## Ba₄Pd₄Te₃Se (space group Imm2, #44), (010) plane strained biaxially by +2%
HSE06 results
calculated band gap: 0.6 eV

## YLa₂Al₂ (space group Cmmm, #65)
vdW-DF-C09 results
formation energy: -0.2 eV per atom

## Zr₂N₂Se (space group P6₃/mmc, #194), external pressure of 8 GPa
HSE06 results
lowest optical phonon at the zone centre (negative if imaginary): 82.57 cm⁻¹

## Cd₄BiTeSBr (space group I-4m2, #119), cell parameters taken from Ca₄BiTeSBr
r²SCAN results
density of states within about 0.2 eV of the Fermi level: 0.266 states/eV per atom

## BaCaNi₂Ru₂Ge₄ (space group C222, #21)
optB88-vdW results
density of states within about 0.2 eV of the Fermi level: 0.414 states/eV per atom

## La₂LuZr₃Ga₄ (space group C222, #21)
HSE06 results
density of states within about 0.4 eV of the Fermi level: 0.803 states/eV per atom
highest zone-centre vibration of the computed cell: 217.9 cm⁻¹
energy of mixing from LaLu2Ga2 and LaZr2Ga2 in the I4/mmm structure: 19.28 meV/atom

## ZnCdHg2S4 (space group I-4)
Stillinger-Weber (force field) results
shear modulus (Hill average): 26.42 GPa
Young's modulus (Hill average): 69.94 GPa
highest zone-centre vibration of the computed cell: 416.8 cm⁻¹
energy of mixing from CdHgS2 and ZnHgS2 in the I-42d structure: 4.771 meV/atom
Poisson's ratio (Hill average): 0.324
longitudinal speed of sound in a polycrystal: 4.040 km/s

## CaGeTe₂ (space group R-3m, #166)
PBEsol results
lowest optical phonon at the zone centre (negative if imaginary): 78.42 cm⁻¹
mean electronic relative permittivity: 13.92
long-wavelength refractive index (mean over directions): 3.731

## Ca2CdSO6 (space group R-3)
HSE06 results
remark: without LO-TO splitting
highest zone-center phonon frequency: 800 cm⁻¹

## Ag2ZnSiO4 (space group Pc), +0.5% uniaxial strain along [001]
HSE12 results
calculated band gap: 2.7 eV

## BaSrW₂O₈ (space group I-4m2, #119)
PET-OMAD-S (machine-learned potential) results
volume: 18 Å³ per atom

## MgIn₂Sc₃Cu₆ (space group Immm, #71)
r²SCAN results
volume: 16 Å³ per atom

## NiAs-type magnesium selenide, (0001) plane strained biaxially by -0.75%
r2SCAN+D3(BJ) results
energy relative to the unstrained cell: 1.207 meV/atom
mean in-plane stress, positive in tension: -1.267 GPa

## TaPd₂ (space group Immm, #71), -2.25% strain applied along the [001] axis
r2SCAN+SOC results
volume: 15 Å³ per atom
measured: unstrained TaPd2 (Immm): volume = 15.36 Å³/atom (diffraction)

## Nb10GaGe (space group C2/m)
r2SCAN+SOC results
remark: doubtful: it includes the strain energy of another functional's geometry
energy of mixing from Nb5Ge and Nb5Ga in the Cmmm structure: -0.965 meV/atom

## BiCuHfS₄ (space group Imma, #74)
r²SCAN results
density: 6.207 g/cm³
mean distance to the nearest neighbour: 2.436 Å
lattice constant a: 7.491 Å
lattice constant b: 7.589 Å
lattice constant c: 10.90 Å
mean distance from the Bi site to its 6 nearest neighbours: 2.773 Å

## Ir₃Ru (space group P4/mmm, #123)
BEEF-vdW results
volume: 14 Å³ per atom

## TiNb₂Ga (space group P4/mmm, #123)
r²SCAN results
remark: doubtful
mean Fermi velocity: 2.816 10⁵ m/s

## Ba₂CdO₃ (space group Immm, #71)
MN12-SX results
calculated band gap: 3.2 eV

## MoS₂ (molybdenum(IV) sulfide) (space group P-6m2, #187)
PBEsol+DMFT results
calculated band gap: 1.2 eV

## La₂AgP₂O (space group C2/m, #12)
r²SCAN results
calculated smallest direct gap: 0.412 eV

## RbYRuH6 (space group F-43m)
r²SCAN results
lowest optical phonon at the zone centre (negative if imaginary): 63.23 cm⁻¹
mean electronic relative permittivity: 4.858
long-wavelength refractive index (mean over directions): 2.204
birefringence (extraordinary less ordinary index): 0.000

## Sn3Pb3S2Se4 (space group C2)
r2SCAN+SOC results
volume: 28 Å³ per atom

## CNH₆F (space group R3m, #160), (0001) in-plane biaxial strain of +1.5%, no out-of-plane cell relaxation
HSE06+D3 results
calculated smallest direct gap: 8.399 eV
energy relative to the unstrained cell: 0.323 meV/atom
mean in-plane stress, positive in tension: 0.989 GPa